DFT results

BiSb3P4Te4 (P1) | MACE-MPA-0+D3(BJ) (machine-learned potential) | volume: 28.2 Å³/atom
Cd3Hg2S5 (R3m) | CAM-B3LYP | theoretical smallest direct gap: 3.587 eV
ThCr2Si2-type LaCo2P2 (I4/mmm) | r2SCAN+SOC | density of states within about 0.2 eV of the Fermi level: 0.596 states/eV per atom | largest spin moment on one atom: 0.669 μB | largest orbital moment on one atom, in size: 0.012 μB [measured: ordered moment = 0.44 μB (tetragonal ThCr2Si2-type, for Co, neutron powder diffraction)]
Ru5Al (P-6m2) | WC | density of states within about 0.2 eV of the Fermi level: 0.743 states/eV per atom